Computed values

compound  space group  system  method  remark  result  measured
AlGaIn2P4  R3m, #160  (0001) plane strained biaxially by -1.6%  GFN1-xTB (tight binding)  -  E_strain 5.149 meV per atom; direction-averaged in-plane stress σip (positive for tension) -2.181 GPa  -
IrRuNb2O8  Imm2, #44  -  r²SCAN  -  lattice constant a 6.788 Å; b 6.796 Å; c 5.883 Å; D_calc 7.429 g cm⁻³; mean NN distance 1.969 Å; minimum distance from Nb to its nearest neighbors 1.913 Å  -
Cd4SSeTe2  I-42m, #121  -  r²SCAN  -  lowest photon energy hν with α ≥ 10 μm⁻¹ 2.707 eV; R(589 nm) 22.83 %; refractive index at 589 nm 2.803; imaginary part of the refractive index at 589 nm 0.258; refractive index at 193 nm 1.929; imaginary part of the refractive index at 193 nm 1.853  -
IrBO3  R-3c  -  PET-OMAD-S (machine-learned potential)  -  volume per atom 9 Å³ per atom  -
Pt9FeMn2  P-3m1, #164  -  r²SCAN  -  D_calc 17.89 g cm⁻³; mean NN distance 2.749 Å; lattice constant a 5.518 Å; c 6.765 Å; avg. NN distance at the Pt site (12 neighbors) 2.760 Å  -
ZnSn2CdO4  Imm2, #44  -  r²SCAN+rVV10  -  volume per atom 16 Å³ per atom  -
BaGdO6I  P312  -  PBEsol+U  -  highest spin moment of any atom 6.990 Bohr magnetons  -
MnMoCr2O8  Cm, #8  -  GGA-PBEsol  -  volume per atom 11 Å³ per atom  -
Zr2N2Te  Immm, #71  -  AM05  doubtful: the gap is so narrow that the bands may be inverted  CBM effective mass 0.30 m₀  -
Cs3AsS4  I-43m  -  v2-sregTM  -  reciprocal of the direction-averaged inverse hole effective mass 2.510 m₀  -
HfBa2Se4  I4/mmm, #139  -  PET-MAD-S 1.6 (machine-learned potential)  -  formation enthalpy -2.1 eV/atom  -
Eu4Sb2O  I4/mmm, #139  (001) plane strained biaxially by +2.4%  GGA-PBEsol  -  calculated VBM–CBM gap 0.0 eV  -
Na4AuH3  Fmmm  -  SevenNet-0 (machine-learned potential)  -  frequency of the lowest Γ-point optical mode (negative values denote imaginary frequencies) -262.9 cm^-1  -
rhombohedral AlBiO3  R3c, #161  (11-20) plane strained biaxially by +1%, remaining dimensions unchanged  DD-r²SCANH  -  calculated VBM–CBM gap 4.8 eV  -
Co3W  Pm-3n, #223  -  EAM (force field)  -  volume per atom 13 Å³ per atom  Co3W (P63/mmc): volume 11.69 Å³/atom (diffraction)
HgRb2Se2  C2/m, #12  -  HSE  -  calculated VBM–CBM gap 2.4 eV  -
C6H6BFO2  P2_1/c, #14  (010) plane strained biaxially by -1%  HSE06+D3  -  calculated direct gap Eg,dir 5.022 eV; reciprocal of the direction-averaged inverse hole effective mass 3.395 m₀; E_strain 0.542 meV per atom; direction-averaged in-plane stress σip (positive for tension) -0.397 GPa  -
Al4Co3Pt  P4/mmm, #123  under uniaxial strain of +0.75% in the [110] direction  GGA-PBEsol  -  R(589 nm) 47.46 %; refractive index at 589 nm 2.599; imaginary part of the refractive index at 589 nm 2.615; refractive index at 193 nm 2.158; imaginary part of the refractive index at 193 nm 2.336  -
In4La3Ge2  C2/m, #12  (001) plane strained biaxially by -3%  GGA-PBEsol  -  DOS within ~0.2 eV of EF 0.391 states/eV per atom; E_strain 27.78 meV per atom; direction-averaged in-plane stress σip (positive for tension) -5.954 GPa  -
MnRaSeO6  P312, #149  at 6 gigapascals  HSEsol  -  highest spin moment of any atom 2.881 Bohr magnetons  -
hafnium oxysulfide (HfOS)  P2_13, #198  under uniaxial strain of -3% in the [001] direction  r²SCAN  -  calculated direct gap Eg,dir 3.861 eV  -
SnVTiS6  R3, #146  -  PBEsol+DMFT  -  largest paramagnetic-state d-shell local moment at long times 0.552 Bohr magnetons; highest instantaneous on-site magnetic moment of the d electrons 1.834 Bohr magnetons; quasiparticle mass enhancement factor m*/mb 1.441  -
Cs2LiMnI6  P-3m1  -  GGA-PBEsol  -  volume per atom 37 Å³ per atom  -
Cr2Nb2TaN5  Imm2, #44  -  optB88-vdW  -  magnetization M 0.5 μ_B/atom  -
YCuSi  P4/nmm  at 1.5 GPa  PET-OMat-S (machine-learned potential)  -  volume per atom 18 Å³ per atom  YCuSi (P63/mmc) at ambient pressure: volume 18.49 Å³/atom (diffraction)
Ag6AsPO8  R3  -4.5% biaxial strain in the (10-10) plane  HSE  -  volume per atom 14 Å³ per atom  -
TiW6Ta  P4/mmm, #123  -  LDA  doubtful: it includes the strain energy of another functional's geometry  formation enthalpy -0.1 eV/atom  -
BaP2O4H4  Ccce, #68  under uniaxial strain of -0.5% in the [001] direction  r²SCAN+D3(BJ)  -  lattice constant a 6.261 Å; b 14.92 Å; c 6.087 Å; D_calc 3.123 g cm⁻³; mean NN distance 1.566 Å; minimum distance from P to its nearest neighbors 1.403 Å  BaP2O4H4 (Ccce): a = 6.239, b = 15.584, c = 6.173 Å (296 K, diffraction, on the paper's own axes); unstrained BaP2O4H4 (phase not stated): density 2.9 g/cm³ (powder)
MgCd5Se4Te2  P3m1, #156  under uniaxial strain of +0.8% in the [11-20] direction  PET-OMAD-S (machine-learned potential)  -  volume per atom 30 Å³ per atom  -
BaSrPt  P4/nmm  -  GGA-PBEsol  -  DOS within ~0.2 eV of EF 0.621 states/eV per atom; single-crystal elastic constant C11 42.58 GPa; single-crystal elastic constant C12 18.55 GPa; single-crystal elastic constant C13 29.74 GPa; single-crystal elastic constant C33 57.37 GPa; single-crystal elastic constant C44 -6.45 GPa  -
NiPdPtMn  P2/m, #10  -  r²SCAN  -  magnetization M 1.3 μ_B/atom  -
Nb7Ta4  P-1, #2  (001) plane strained biaxially by -1%  r²SCAN  -  DOS within ~0.4 eV of EF 1.349 states/eV per atom; E_strain 2.148 meV per atom; direction-averaged in-plane stress σip (positive for tension) -1.893 GPa  -